compound & space group & method & mean atomic volume [Å3/atom] & measured \\
\hline
hexagonal Sc3In & P63/mmc & r2SCAN meta-GGA & 23 & volume 23.13 Å³/atom (diffraction) \\
Mo2MgLa4O12 & R-3 & r2SCAN+U & 13 & - \\
Ag2Pt & P-3m1 & OFR2 & 16 & - \\
Heusler Pd2HfAl & Fm-3m & r2SCAN meta-GGA & 16 & - \\
HfAg4Te4 & Pbam & r2SCAN meta-GGA & 27 & - \\
Pb2GeTeSe2 & P3m1 & r2SCAN+rVV10 & 28 & - \\
Ga2HgSe3 & P2_1/m & r2SCAN meta-GGA & 32 & - \\
Tl2SrC2O6 & R-3m & r2SCAN meta-GGA & 16 & - \\
Al2CoZr6 & P-62m & GGA-PBEsol & 20 & - \\
Be3Fe & Pm-3m & OFR2 & 8 & - \\
NbNaS2 & P6_3/mmc & r2SCAN meta-GGA & 18 & volume 17.81 Å³/atom (diffraction) \\
CrBa3S5 & P6_3/mcm & r2SCAN meta-GGA & 25 & - \\
BeCu2GeTe4 & I-42m & HSE06+D3 & 24 & - \\
PtMn3Ti4 & Pmmm & r2SCAN meta-GGA & 14 & - \\
Th2Cs2Se5 & Cmce & r2SCAN+rVV10 & 32 & - \\
YMn4B4 & P2/c & r2SCAN meta-GGA & 11 & - \\
InPd2Ba & Pmmn & r2SCAN meta-GGA & 26 & - \\
L12 Mn3Sb & Pm-3m & r2SCAN meta-GGA & 16 & - \\
HfAu3Te4 & P-43m & r2SCAN+rVV10 & 29 & - \\
Cs2B12I12 & R-3 & r2SCAN meta-GGA & 32 & - \\
TaSi & Immm & r2SCAN meta-GGA & 16 & - \\
Ti5Sr5O13 & P4/m & r2SCAN meta-GGA & 13 & - \\
Ni7Mg3As4 & C2/m & r2SCAN meta-GGA & 14 & - \\
MgNaSb & P4/nmm & r2SCAN meta-GGA & 27 & volume 27.57 Å³/atom (diffraction) \\
GaZnMn2 & I4/mmm & r2SCAN meta-GGA & 14 & - \\
antifluorite K2S & - & r2SCAN+rVV10 & 33 & volume 33.65 Å³/atom (diffraction) \\
Fe2Ba3O6 & I4/mmm & r2SCAN+U & 16 & - \\
MgZn2Te3 & Cc & HSE06 hybrid DFT & 31 & - \\
Cu2Si & P-62m & r2SCAN meta-GGA & 12 & - \\
NiMgLa2O6 & R-3 & HSE06 hybrid DFT & 11 & - \\
Ca2HfO4 & Pbam & r2SCAN meta-GGA & 13 & - \\
Nowotny–Juza ZnLiAs & - & r2SCAN meta-GGA & 17 & - \\